First-principles data

## SrGa2O4 (P21/c, #14)
DFT-r2SCAN results
formation energy: -2.46 eV atom⁻¹

## monoclinic KLuW2O8
rVV10 results
formation energy: -2.74 eV atom⁻¹

## orthorhombic Ba2SiO4 (Pnma)
revTPSS results
formation energy: -3.06 eV atom⁻¹
observed: formation enthalpy = -544.8 kcal/mol

## lacunar spinel GaV4S8 (F-43m, #216)
vdW-DF-cx results
formation energy: -1.02 eV atom⁻¹

## Ba3Gd2P4S16 (Pbcn, #60)
BEEF-vdW results
formation energy: -1.24 eV atom⁻¹

## NaAl11O17 (P63/mmc, #194)
DFT (LDA) results
formation energy: -3.31 eV atom⁻¹

## ICl (P21/c)
DFT-r2SCAN results
formation energy: -0.20 eV atom⁻¹
observed: formation enthalpy = -8.4 kcal/mol, or -0.182 eV/atom (298 K)

## Cd4As2I3 (Pa-3, #205)
DFT-PBEsol results
formation energy: -0.32 eV atom⁻¹

## Co3S4 (Fd-3m, #227)
optB86b-vdW results
formation energy: -0.53 eV atom⁻¹
observed: formation enthalpy = -358.99 kJ/mol (298 K)

## LuIr2 (Fd-3m)
DFT-PBEsol results
formation energy: -0.77 eV atom⁻¹

## FeB-type ThSi
B3LYP results
formation energy: -0.67 eV atom⁻¹
observed: formation enthalpy = -128 kJ/mol (orthorhombic, 298 K)

## CeRhIn5 (P4/mmm, #123)
DFT-HSE06 results
formation energy: -0.63 eV atom⁻¹

## C40 NbSi2
DFT-PBEsol results
formation energy: -0.66 eV atom⁻¹
observed: formation enthalpy = -161 kJ/mol, or -0.557 eV per atom (give or take 0.017, at 298 K)

## YNiSb (F-43m)
DFT-r2SCAN results
formation energy: -0.99 eV atom⁻¹

## KPb2Cl5 (P21/c, #14)
revTPSS results
remark: it relaxed far from the starting structure
formation energy: -1.40 eV atom⁻¹

## 1T-TiS2 (P-3m1)
vdW-DF3-opt2 results
formation energy: -1.40 eV atom⁻¹
observed: formation enthalpy = -407 kJ/mol (powder, thermochemical tables of Kubaschewski et al.)